formula; space group; theory; volume per atom [Å^3/atom]; experimental value
CsTbS2; I4/mcm; r2SCAN; 33.2; -
ScAlSi; I4₁md, tetragonal; r2SCAN; 18.4; -
Fe₃NiAs₄; Pmc2₁, orthorhombic; r2SCAN; 14.1; -
PbF2; P63/mmc; r2SCANh; 14.8; PbF2 (Fm-3m): volume = 17.38 Å³/atom (diffraction)
BaPdS₂; Cmcm, orthorhombic; rev-vdW-DF2; 25.2; -
SrTi₂N₂Br₄; P2₁/m, monoclinic; r2SCAN+rVV10; 23.7; -
Na₂Ta₃W₆H₁₁; Imm2, orthorhombic; r2SCAN; 10.4; -
YScSe3; P63/mmc; r2SCAN+rVV10; 27.7; -
SrFeScO₄; Pmn2₁, orthorhombic; r2SCAN+U+rVV10; 15.4; -
Bi2Ge2TeSe4; P-3m1; r2SCAN+D4; 27.1; -
Cs2KOsO6; P4mm; r2SCAN; 20.0; -
Na₂PdH₄; P4/mmm, tetragonal; r2SCANh; 12.8; -
CaAlF5; C2/c; r2SCAN; 11.4; volume = 13.09 Å³/atom (diffraction)
RbOH·2H₂O; I4mm, tetragonal; PBEsol; 9.6; -
Hf2ZrO6; P42/mnm; PBE; 12.9; -
Ni₂(PO₄)F; I4₁/amd, tetragonal; r2SCAN+U; 11.0; -